Compound & Symmetry & Case & Theory & Remark & Maximum zone-center phonon frequency (no LO-TO splitting) [cm^-1] & measured \\
\hline
zinc-blende InSb & F-43m & at 4 GPa & PET-OMat-S+D3(BJ) (machine-learned potential) & without LO-TO splitting & 189 & InSb (F-43m) at ambient pressure: highest zone-centre phonon = 179.5 cm⁻¹ (300 K, THz-TDS and far-FTIR reflectivity) \\
CuGaS2 & R-3m & - & PBEsol & without LO-TO splitting & 281 & CuGaS2 (chalcopyrite, I-42d): highest zone-centre phonon = 372 cm⁻¹ (Raman spectroscopy) \\
HfZrC$_2$ & No. 166 & (0001)-plane biaxial strain: +1% & PBE & without LO-TO splitting & 666 & - \\
PtSi$_5$C$_5$Sn & No. 156 & - & SevenNet-l3i5 (machine-learned potential) & without LO-TO splitting & 825 & - \\